DFT results

DFT (LDA) run on PdGa2F6 (Fm-3m) finished: volume = 13.4 Å³ per atom
DFT (LDA) run on BiInCd2 (P4/mmm, #123) finished: volume = 24.2 Å³ per atom
DFT-r2SCAN run on ordered Mg0.375Cd0.125Zn0.5Se (P3m1, #156) finished: volume = 24.8 Å³ per atom
DFT-PBEsol run on L21 AlCo2Ta, -1.5% biaxial strain in the (001) plane finished: volume = 12.6 Å³ per atom
DFT (LDA) run on delafossite copper gallium oxide finished: volume = 10.6 Å³ per atom [lab value: volume = 11.32 Å³/atom (diffraction)]
DFT-HSE06 run on ordered Sn0.25Ge0.75S0.5Se0.5 (R3m, #160) finished: volume = 23.4 Å³ per atom
HISS run on Mg2SrH6 (P-31m, #162), -0.75% biaxial strain in the (11-20) plane finished: volume = 12.8 Å³ per atom
DFT-r2SCAN run on Ga3CuNi2 (P-3m1, #164) finished: volume = 12.3 Å³ per atom